Computed values

Crystal  Space group  Case  Functional  Remark  Calculated band gap [eV]  lab value
monoclinic Si2CGe  Cm, no. 8  biaxially strained by -1% in the (001) plane  rVV10  -  0.0  -
rhombohedral HfSiC2  R3m, no. 160  -  PBE  -  1.2  -
Sn3Bi2  P-3m1  on the lattice of Pb3Bi2  RPBE  -  0.0  -
YPd2Si2  I4/mmm  -  BLYP  -  0.0  band gap 0 eV (a metal, no gap)
YNi2B2C  I4/mmm  +1.5% biaxial strain in the (110) plane  PBEsol  -  0.0  unstrained YNi2B2C (I4/mmm): band gap 0 eV (a metal, no gap)
alpha-lithium oxide  -  at a pressure of 1.5 GPa  GW (G₀W₀@PBEsol)  -  7.4  Li2O (Fm-3m) at ambient pressure: band gap 8.0 eV
β-silicon nitride  -  input structure in space group P63/m  PW91  -  4.2  Si3N4 (amorphous): band gap 5.0 eV (stoichiometric)
trigonal TaNbS3Se  P3m1, no. 156  biaxially strained by +1.6% in the (0001) plane  revTPSS  -  0.0  -
NaMgHBr2  Pmmm  -  GW (G₀W₀@PBE)  -  5.7  -
tetragonal GeSi11  P-4m2, no. 115  -  HSEsol  -  1.1  -
Al3Se2S  Cm  -  LDA  -  1.1  -
tetragonal Pb3STe2  I4/mmm, no. 139  -  r2SCAN  -  0.6  -
rhombohedral NaLiBi2O6  R3, no. 146  -  HSE06@PBE  -  1.6  -
monoclinic In3TeSeS  Cm, no. 8  biaxially strained by +1% in the (100) plane  HSE06  doubtful: the step to a band edge, which was taken from another method's bands, may not hold here  1.0  -
orthorhombic LiCuS2  Pnnm, no. 58  -  B3LYP  -  1.4  -
rhombohedral VNbCN  R3m, no. 160  biaxially strained by -1.6% in the (0001) plane  PBE+D2  -  0.0  -